DFT results

compound & space group & experiment & theory & remark & magnetization M [Bohr magnetons per atom] \\
\hline
lithium scandium oxide & #141 & - & r2SCANh & - & 0.00 \\
MoTl2KF6 & #225 & - & r2SCAN & the magnetic order is undecided & 0.30 \\
CrK3S4 & #42 & - & r2SCAN & - & 0.12 \\
TlZr2Mg & #123 & - & r2SCAN & - & 0.00 \\
Ba3MnGe & P4/nmm & - & r2SCAN & - & 0.16 \\
SnGaPd4Ba2 & #58 & - & r2SCAN+rVV10 & - & 0.00 \\
lithium chromate(V) & #121 & - & r2SCAN+U & - & 0.12 \\
W3TeSe5 & Cm & - & optB86b-vdW & - & 0.00 \\
post-perovskite calcium iridate & - & saturation moment per atom = 0.008 μB (polycrystal, 5 K, SQUID magnetometry) & PBE & - & 0.00 \\
ULi2N2 & #141 & - & PBE & - & 0.40 \\
CsFeSnTe3 & Fmmm & - & r2SCAN+rVV10 & - & 0.00 \\
CsBa2Br5 & P21/c & - & HSEsol & - & 0.00 \\
cesium metazirconate & #63 & - & PBE & - & 0.00 \\
BiAsI4Cl2 & P-1 & - & r2SCAN+D4 & - & 0.00 \\
MnKBr3 & #62 & - & r2SCAN & - & 0.00 \\
Hg2P2Se6 & #15 & - & r2SCAN+D4 & - & 0.00 \\
Al2MoWTi4 & #123 & - & r2SCAN & - & 0.00 \\
PtK2Br5 & #83 & - & r2SCAN & - & 0.00 \\
NiAgRbF6 & #216 & - & r2SCAN+U & - & 0.00 \\
MnNaTe2 & #7 & - & r2SCAN+rVV10 & - & 0.00 \\
TcTaTe4 & #7 & - & r2SCAN+rVV10 & - & 0.00 \\
RhCoNb6 & #200 & - & PBE & - & 0.00 \\
NaTe & #55 & - & r2SCAN+rVV10 & - & 0.00 \\
Zr4Hf5B2C8 & #166 & - & r2SCAN & - & 0.00 \\